C12H10P2Te2 (P1), pressure: 2 GPa; rVV10; volume per atom 11.8 A^3/atom
CoPd5 (P-6m2), -0.8% isotropic strain within the (0001) plane; EAM (force field); volume per atom 14.2 A^3/atom
WIr4Ag3 (I4/mmm); HSEsol; volume per atom 14.9 A^3/atom
PbGe3 (P-4m2), +0.5% isotropic strain within the (110) plane; GGA-PBEsol; volume per atom 27.1 A^3/atom
cubic Ba2BiTaO6 (Fm-3m), at 2.5 GPa; HSE; volume per atom 15.6 A^3/atom
body-centered cubic Ag, pressure: 5 GPa; r2SCAN-L; volume per atom 17.0 A^3/atom; vs observed: Ag (Fm-3m) at ambient pressure: volume 17.06 Å³/atom (diffraction)
Ag2ZnSiS4 (Pc), +1% [001] uniaxial strain; HSE; volume per atom 21.2 A^3/atom
KNbS2 (P-6m2); GGA-PBEsol; volume per atom 19.5 A^3/atom; vs observed: KNbS2 (P63/mmc): volume 19.65 Å³/atom (diffraction)
HfTaTi2O8 (C2/m), +1.5% isotropic strain within the (001) plane; GGA-PBEsol; volume per atom 11.4 A^3/atom
Rb2Al2BiAsH2 (Pm); PET-MAD-S 1.6+D3(BJ) (machine-learned potential); volume per atom 25.4 A^3/atom
YCoNi3Sn6 (Cm), -2% isotropic strain within the (001) plane; GGA-PBEsol; volume per atom 18.6 A^3/atom
BeCu2F4 (I-42m); GGA-PBEsol; volume per atom 11.2 A^3/atom
VMo2 (P-3m1); MS0; volume per atom 14.8 A^3/atom
Sr (Im-3m); DFT-LDA; volume per atom 47.6 A^3/atom; vs observed: Sr (Fm-3m): volume 56.32 Å³/atom (diffraction)
NaHF2 (R-3m); r²SCAN; volume per atom 11.5 A^3/atom; vs observed: volume 11.98 Å³/atom (diffraction)
C18H10Cl2O2S2 (P-1); MACE-MPA-0+D3(BJ) (machine-learned potential); volume per atom 11.8 A^3/atom; vs observed: volume 11.20 Å³/atom (130 K, diffraction)
1T-TaSe2; r2SCAN+D3(BJ); volume per atom 22.0 A^3/atom; vs observed: TaSe2 (P63/mmc): volume 21.75 Å³/atom (diffraction)
In2GaSb3 (C2/m), ordered, space group C2/m; GGA-PBEsol; volume per atom 26.0 A^3/atom
Ti5MoFe6 (Immm), +1.2% [100] uniaxial strain; SevenNet-0 (machine-learned potential) (remark: doubtful: it relaxed to a cell whose proportions differ from the given one's by over 8%); volume per atom 13.2 A^3/atom
Y4Sc3 (I4/mmm); BEEF-vdW; volume per atom 28.8 A^3/atom
Ca3Sb2P (P-62m); GGA-PBEsol; volume per atom 28.7 A^3/atom
CaOsCoC2 (I-4m2); GGA-PBEsol; volume per atom 12.8 A^3/atom
Sr4HgPb2 (R-3m); GGA-PBEsol; volume per atom 36.5 A^3/atom
SeO2 (Pmc21), +1.5% isotropic strain within the (100) plane; rev-vdW-DF2 (remark: doubtful: it relaxed to a cell whose proportions differ from the given one's by over 8%); volume per atom 14.6 A^3/atom; vs observed: unstrained SeO2 (P42/mbc): volume 14.75 Å³/atom (286 K, diffraction)
Sc3Ag3VTe8 (R-3m), pressure: 3 GPa; PET-OMat-S (machine-learned potential); volume per atom 26.3 A^3/atom
Bi3InS6 (R3m), at 1 GPa; rev-vdW-DF2; volume per atom 24.6 A^3/atom
WZ GaAs, -1.5% isotropic strain within the (11-20) plane; GFN1-xTB (tight binding); volume per atom 23.6 A^3/atom; vs observed: unstrained GaAs (F-43m): volume 22.59 Å³/atom (diffraction)
AuPd4 (I4/mmm); HSE12s; volume per atom 15.5 A^3/atom
HfSn2Se6 (R-3), -2% isotropic strain within the (0001) plane; rev-vdW-DF2; volume per atom 25.7 A^3/atom
K2NiF4-type Sr2RuO4; CHGNet 0.3.0 (machine-learned potential); volume per atom 14.1 A^3/atom; vs observed: volume 13.56 Å³/atom (diffraction)
CoIrF6 (R-3); GGA-PBEsol; volume per atom 12.2 A^3/atom
Cs2LiLuI6 (P4/mmm), P4/mmm order with 67% unlike pairs; SevenNet-0 (machine-learned potential); volume per atom 43.6 A^3/atom